DFT results

Task: estimate the PBEsol result for Nb2Mn3Al (space group P4/mmm) (on the lattice of V2Mn3Al).
Answer: net magnetic moment 0.18 μB/atom

Task: estimate the HSE06 result for Hf1 Mo1 O9 Ti1 (space group P4mm, No. 99) (remark: doubtful: it relaxed to a cell whose proportions differ from the given one's by over 8%).
Answer: volume 16.0 Å³/atom

Q: What does PET-OMAD-S+D3(BJ) (machine-learned potential) give for Hg7Se5Te2 (space group R3m) (-0.75% biaxial strain in the (0001) plane)?
A: The volume is 29.2 Å³/atom.

Task: estimate the PBEsol result for CsKTl2Pb2 (space group P4mm) (remark: doubtful: the k-mesh, or the interpolation on it, may be too coarse).
Answer: density of states within about 0.2 eV of the Fermi level 0.339 states/eV per atom

Q: What does PET-OMat-S (machine-learned potential) give for Cu1 Fe4 Ta5 (space group P4/mmm, No. 123)?
A: The volume is 14.5 Å³/atom.

Q: What does MACE-MPA-0 (machine-learned potential) give for Ge4 In1 Ni3 Y2 (space group P-4m2, No. 115)?
A: The shear modulus (Hill average) is 42.17 GPa, the Young's modulus (Hill average) is 111.3 GPa, the elastic constant C11 is 152.5 GPa, the elastic constant C12 is 59.46 GPa, the elastic constant C13 is 82.15 GPa and the elastic constant C33 is 182.3 GPa.

Task: estimate the PBEsol+SOC result for Fe1 In1 Ir2 (space group Fm-3m, No. 225) (fixed MgFeIr2 cell).
Answer: net magnetic moment 1.03 μB/atom

Q: What does GW (G0W0@PBEsol) give for okayamalite (Ca2B2SiO7) (ε = +2% along [100], all other strain components zero)?
A: The calculated smallest direct gap is 8.251 eV.

Q: What does PBEsol give for Co3 Zn1 (space group R-3m, No. 166)?
A: The formation energy is 0.03 eV/atom.

Q: What does v2-sregTM give for Cu1 Ga2 Mn1 Pd4 (space group P4/mmm, No. 123) (P = 3 GPa)?
A: The net magnetic moment is 0.00 μB/atom.

Q: What does WC give for TiSiC2 (space group P63mc)?
A: The volume is 11.8 Å³/atom.

Q: What does LDA give for S1 Se1 (space group P1, No. 1) (P = 3 GPa)?
A: The mean electron effective mass is 0.83 m_e.

Q: What does PET-OMat-S (machine-learned potential) give for ordered Co2Si0.5Ge0.5 (space group Pmc21, No. 26)?
A: The volume is 11.1 Å³/atom.

Task: estimate the MACE-MPA-0 (machine-learned potential) result for Al2 Ge1 O6 Zn1 (space group P-6m2, No. 187).
Answer: volume 11.0 Å³/atom

Task: estimate the r2SCAN result for Au1 Sb1 Sn1 (space group P-43m, No. 215).
Answer: formation energy 0.03 eV/atom

Q: What does HSE06 give for C4 Co1 Hg1 N4 Se4 (space group I-4, No. 82) ((001)-plane biaxial strain: +1.6%)?
A: The net magnetic moment is 0.21 μB/atom.

Q: What does HSE06 give for Hf2Ti7C6 (space group P1)?
A: The density of states within about 0.4 eV of the Fermi level is 0.403 states/eV per atom.

Q: What does PET-OMAD-S (machine-learned potential) give for ordered Mg3In0.5Al0.5 (space group P4/mmm, No. 123)?
A: The bulk modulus is 40 GPa.

Q: What does r2SCAN give for Ag1 Au1 La1 (space group I4mm, No. 107)?
A: The volume is 24.0 Å³/atom.

Q: What does LDA give for O4 Sc2 Sr1 (space group C2/m, No. 12) (remark: doubtful)?
A: The hole mass (harmonic mean over directions) is 3.073 m_e.

Task: estimate the MACE-MPA-0 (machine-learned potential) result for antiperovskite Ba3SnO (P = 2 GPa).
Answer: volume 31.7 Å³/atom
In experiments on Ba3SnO (Pm-3m) at ambient pressure, the volume is 32.34 Å³/atom (diffraction).

Q: What does MACE-MPA-0 (machine-learned potential) give for Mn3 Pb1 (space group P4mm, No. 99) (remark: doubtful)?
A: The elastic constant C44 is 54.99 GPa, the Poisson's ratio (Hill average) is 0.240, the longitudinal speed of sound in a polycrystal is 3.529 km/s, the transverse speed of sound in a polycrystal is 2.064 km/s and the elastic Debye temperature is 269.4 K.

Task: estimate the PBEsol result for Mn12 Si5 (space group R32, No. 155).
Answer: density of states within about 0.4 eV of the Fermi level 1.017 states/eV per atom, spin polarisation near the Fermi level 6.67 % and largest spin moment on one atom 1.662 μB

Q: What does PET-OMat-S (machine-learned potential) give for Hg1 S1 Se1 Zn1 (space group P3m1, No. 156) (fixed CdHgSSe cell) (remark: without LO-TO splitting)?
A: The highest zone-center phonon frequency is 231 cm-1.